Task: estimate the r2SCAN meta-GGA result for SrAg₃In (space group Cm).
Answer: reflectance (450 nm) 65 %, reflectance (550 nm) 71 %, reflectance (633 nm) 74 % and reflectance (650 nm) 74 %

Task: estimate the r2SCAN meta-GGA result for Na2TiV2S6 (space group C2/m).
Answer: quadrupole coupling size (Ti) 15.2 MHz, highest NQR line (Ti) 3.22 MHz, field gradient Vzz (V) -2.57 ×10²¹ V/m², field gradient's asymmetry (V) 0.56, quadrupole coupling size (V) 3.23 MHz and highest NQR line (V) 0.670 MHz

Task: estimate the r2SCAN meta-GGA result for Ba₇Ru₄O₁₅Br₂ (space group R-3m).
Answer: elastic constant (C11) 129 GPa, elastic constant (C12) 45.5 GPa, elastic constant (C13) 32.6 GPa, elastic constant (C33) 96.1 GPa, elastic constant (C44) 16.6 GPa and elastic constant (C14) 1.3 GPa

Task: estimate the r2SCAN meta-GGA result for SrAl2Si2 (space group P63/mmc).
Answer: states at the Fermi level 0.11 per eV per atom

Q: What does r2SCAN meta-GGA give for Mg₆Ag₁₀In (space group P-31m)?
A: The width of hyperbolic range is 0.00 eV and the mean interband ε2 from 800 to 2500 nm is 36.

Q: What does r2SCAN+rVV10 give for BaFeP (space group P4/nmm) (remark: metallic, and in good metals electrons carry most of the heat)?
A: The bulk over shear modulus is 1.94, the longitudinal sound speed is 3.34 km/s, the transverse sound speed is 1.85 km/s, the mean sound speed is 2.06 km/s, the Debye temperature is 208 K and the minimum lattice thermal conductivity is 0.45 W/(m K).

Q: What does r2SCAN meta-GGA give for CaYPdAg (space group F-43m)?
A: The mean Bader basin volume (Ca) is 13.6 Å³, the mean Bader basin volume (Y) is 16.9 Å³, the mean Bader basin volume (Pd) is 30.9 Å³ and the mean Bader basin volume (Ag) is 28.9 Å³.

Task: estimate the r2SCAN meta-GGA result for Cu₃Ni₃S₈ (space group R-3m).
Answer: shear modulus 35.1 GPa, Young's modulus 94.9 GPa, Poisson ratio 0.35, density 4.70 g/cm³, hydrostatic bulk modulus 107 GPa and universal anisotropy index 0.56

Q: What does r2SCAN meta-GGA give for Hf2AlSn (space group P21/m) (remark: metallic, and in good metals electrons carry most of the heat)?
A: The bulk over shear modulus is 2.42, the longitudinal sound speed is 4.19 km/s, the transverse sound speed is 2.16 km/s, the mean sound speed is 2.42 km/s, the Debye temperature is 262 K and the minimum lattice thermal conductivity is 0.63 W/(m K).

Q: What does r2SCAN meta-GGA give for Ta₆CrRu (space group I4/mmm)?
A: The permittivity at 633 nm (ε1) is -0.12 and the permittivity at 633 nm (ε2) is 24.

Task: estimate the r2SCAN meta-GGA result for ordered Zr₀.₅Ti₀.₅Si₂ (space group Amm2).
Answer: field gradient Vzz (Zr) 1.21 ×10²¹ V/m², field gradient's asymmetry (Zr) 0.62, quadrupole coupling size (Zr) 5.16 MHz, highest NQR line (Zr) 1.45 MHz, field gradient Vzz (Ti) -0.93 ×10²¹ V/m² and field gradient's asymmetry (Ti) 0.45

Q: What does r2SCAN meta-GGA give for Cu₂S (space group Pnma)?
A: The volume is 15.1 Å³ per atom.
In experiments on Cu2S (P43212), the volume is 15.02 Å³/atom (diffraction).

Q: What does r2SCAN+rVV10 give for TiS2 (space group R-3m)?
A: The formation energy is -1.51 eV per atom.
When TiS2 (hexagonal, P-3m1) is measured, the formation enthalpy is -407.1 kJ/mol (298 K).

Q: What does r2SCAN meta-GGA give for Y2MgSn2 (space group Immm)?
A: The interband ε2 (3 eV) is 13 and the interband ε2 (5 eV) is 8.1.

Task: estimate the r2SCAN meta-GGA result for Ca₂Cu₂In (space group C2/c).
Answer: electrons per atom (filled shells, Cu 3d) 9.8, band centre from the Fermi level (filled shells, Cu 3d) -2.95 eV, electrons per atom (filled shells, In 5s) 1.6, band centre from the Fermi level (filled shells, In 5s) -5.55 eV, electrons per atom (filled shells, In 5p) 3.4 and band centre from the Fermi level (filled shells, In 5p) -1.85 eV

Q: What does r2SCAN shifted to the HSE06 gap give for Y2Sc4C3S3 (space group C2/c)?
A: The refractive index at long wavelengths is 3.35, the electronic permittivity is 11.2, the refractive index at 589 nm is 3.52, the birefringence at long wavelengths is 0.314, the birefringence at 589 nm is 0.366 and the onset of direct absorption at 1 per μm is 1.13 eV.

Task: estimate the r2SCAN + spin-orbit coupling result for Li2SeBr6 (space group P-31m).
Answer: valence spin splitting 0.00 meV, valence spin splitting coefficient α 0.00 eV Å, conduction spin splitting 0.00 meV and conduction spin splitting coefficient α 0.00 eV Å

Task: estimate the r2SCAN+rVV10 result for KYZnCl₆ (space group P-31c).
Answer: electron mass (in the ab plane) 1.2 m_e and electron mass (along c) 9.2 m_e

Task: estimate the r2SCAN meta-GGA result for Pd₈Al₂Ge (space group Immm).
Answer: interband ε2 (0.5 eV) 67, interband ε2 (0.75 eV) 51, interband ε2 (1 eV) 40, interband ε2 (1.25 eV) 33, interband ε2 (1.5 eV) 25 and interband ε2 (2 eV) 19

Task: estimate the r2SCAN meta-GGA result for TlCuAsO4 (space group C2/c).
Answer: bulk over shear modulus 1.70, longitudinal sound speed 2.71 km/s, transverse sound speed 1.56 km/s, mean sound speed 1.73 km/s, Debye temperature 204 K and minimum lattice thermal conductivity 0.51 W/(m K)

Q: What does r2SCAN meta-GGA give for LaRhSbO (space group P4/nmm)?
A: The wavelength (dip in reflectance) is 460 nm and the reflectance (dip in reflectance) is 33 %.

Task: estimate the r2SCAN meta-GGA result for Sc₂CoAl₄Ge₂ (space group I4/mmm).
Answer: interband ε2 (0.5 eV) 18, interband ε2 (0.75 eV) 23, interband ε2 (1 eV) 21, interband ε2 (1.25 eV) 25, interband ε2 (1.5 eV) 20 and interband ε2 (2 eV) 16

Task: estimate the r2SCAN meta-GGA result for CsHg₃F₉ (space group P6/mmm).
Answer: formation energy -1.62 eV per atom

Q: What does r2SCAN+rVV10 give for RuBr₄F₆ (space group P2₁/c)?
A: The mean Bader charge (Ru) is 2.52 e, the mean Bader charge (Br) is 0.23 e and the mean Bader charge (F) is -0.58 e.

Q: What does r2SCAN meta-GGA give for SrSeO4 (space group I41/a)?
A: The formation energy is -1.85 eV per atom.
Experimentally, SrSeO4 (P21/c) has a formation enthalpy of -1143 kJ/mol (298 K).

Q: What does r2SCAN meta-GGA give for TaIr₃ (space group P6₃/mmc)?
A: The absorption of a small sphere in water (400 to 700 nm) is 6.1 μm²/μm³ and the absorption of a small sphere in water (700 to 1350 nm) is 4.4 μm²/μm³.

Q: What does r2SCAN meta-GGA give for Fr₂KZnF₆ (space group Fm-3m)?
A: The magnetisation is 0.062 T and the spin polarisation at Fermi level is -100 %.

Task: estimate the r2SCAN+rVV10 result for K₈AlSb₄ (space group Fd-3m).
Answer: nearest neighbours (Al–Sb) 2.79 Å, nearest neighbours (K–Al) 3.48 Å and nearest neighbours (K–Sb) 3.60 Å

Q: What does r2SCAN meta-GGA give for Ba₆Ag₅Au (space group Cmmm)?
A: The interband ε2 (0.5 eV) is 5.4, the interband ε2 (0.75 eV) is 2.3, the interband ε2 (1 eV) is 2.4, the interband ε2 (1.25 eV) is 4.6, the interband ε2 (1.5 eV) is 6.3 and the interband ε2 (2 eV) is 4.9.

Task: estimate the r2SCAN meta-GGA result for La₄Ni₃Ir (space group Pmm2).
Answer: states at the Fermi level per eV per atom of its element (La 5d) 0.78, states at the Fermi level per eV per atom of its element (La 4f) 0.073, states at the Fermi level per eV per atom of its element (Ni 3d) 0.29 and states at the Fermi level per eV per atom of its element (Ir 5d) 0.23

Task: estimate the GW (G0W0@r2SCAN) result for Cd2TeS (space group P-4m2).
Answer: calculated band gap 1.64 eV

Task: estimate the HSE06 hybrid DFT result for KAmSiSe₄ (space group P2₁).
Answer: calculated band gap 1.51 eV